Within r2SCAN meta-GGA, the (112) surface of HfTa2Sb (P42/mmc) is found to have a WF of 3.7 eV.
Within r2SCAN+rVV10, HgIn₂Te₃Se (P1) is found to have a formation enthalpy of -0.4 eV/atom.
Within Boltzmann equation in r2SCAN+rVV10, LiZr₂RhIrCuSn₂ (R3m) (temperature: 300) is found to have an average lattice thermal conductivity at 300 K from the Boltzmann transport equation with r2SCAN of 1.27 W m⁻¹ K⁻¹, a minimum principal component of κ_ph(300 K) from the BTE at the r²SCAN level of 1.23 W m⁻¹ K⁻¹, a max-to-min anisotropy ratio of the phonon thermal conductivity at 300 K from r²SCAN BTE calculations of 1.05, a mean phonon Γ/ω at 300 K (r2SCAN BTE) of 4.70 % and a coherence fraction κ_C/(κ_P + κ_C) at 300 K from r2SCAN BTE calculations of 21.39 %.
Within r2SCAN meta-GGA, CaMgSn intermetallic (F4̄3m) is found to have a theoretical density of 3.35 g/cm³, an E_compound − E_competing phases of 94 meV atom⁻¹ and a cohesive energy per atom of 2.91 eV/atom.
Within r2SCAN meta-GGA, HgZnAsBr (Pna2₁) is found to have an atomic volume of 30 Å3/atom.
fluorite-type copper dialuminide was studied in r2SCAN meta-GGA, where its shear modulus of elasticity equals 62 GPa and its Young's modulus E equals 156 GPa. Measurements on CuAl2 (I4/mcm) find a shear modulus of 41.4 GPa (4.2 K, ultrasonic pulse-echo). Measurements on CuAl2 (theta phase, I4/mcm) find a Young's modulus of 109.9 GPa (4.2 K, pulse-echo-overlap ultrasound).
Within r2SCAN meta-GGA, TlAgPa₂N₄ (thallium silver protactinium nitride) (P3̄m1) is found to have a theoretical density of 9.69 g/cm³, an E_compound − E_competing phases of 209 meV atom⁻¹ and a cohesive energy per atom of 5.69 eV/atom.
Within r2SCAN meta-GGA, Au₂In₄Bi intermetallic (R3̄m) is found to have an atomic volume of 26 Å3/atom.
The (101̄0) surface plane of K₂PdC₂ (potassium palladium carbide) (P3̄m1) was studied in r2SCAN meta-GGA, where its E_vac − E_VBM equals 2.3 eV.
Within HSE06 hybrid DFT, RaNiO₃ (radium nickel oxide) (Imma) is found to have a calculated energy band gap of 3.3 eV.
Within the Boltzmann equation for a metal (r2SCAN, scaled by Ziman's formula, with PBEsol's spin-orbit correction), AlB2-type hafnium diboride (spin-orbit: if heavy) is found to have a ρ_ph(77 K) from Ziman's formula (r2SCAN, with any SOC correction) of 0.46 μΩ cm.
Within HSE06 hybrid DFT, melilite-type Na₂LiBe₂F₇ is found to have a calculated smallest valence-to-conduction band separation at the same k-point of 9.73 eV.
Within HSE06 hybrid DFT, nickel metasilicate (C2/c) (remark: without scattering by spins) is found to have an a-axis lattice thermal conductivity at 300 K (BTE, HSE06) of 4.01 W m⁻¹ K⁻¹, a κ_ph,b (300 K, HSE06 BTE) of 3.26 W m⁻¹ K⁻¹, a κ_L along c at 300 K (HSE06, phonon BTE) of 7.83 W m⁻¹ K⁻¹, an average isotopically pure lattice thermal conductivity at 300 K (BTE, HSE06) of 5.13 W m⁻¹ K⁻¹ and a highest principal lattice thermal conductivity at 300 K from the Peierls–Boltzmann equation with the HSE06 hybrid functional of 8.09 W m⁻¹ K⁻¹.
Within HSE06 hybrid DFT, Cd2Si3Se8 (P-4) is found to have a calculated smallest valence-to-conduction band separation at the same k-point of 2.81 eV.
Tl2SnI6 (Fm-3m) was studied in r2SCAN meta-GGA, where its total magnetic moment per atom equals 0.0 μB/atom.
SnMo₂O₈ (tin molybdenum oxide) (C2) was studied in HSE06 hybrid DFT, where its calculated energy band gap equals 2.6 eV.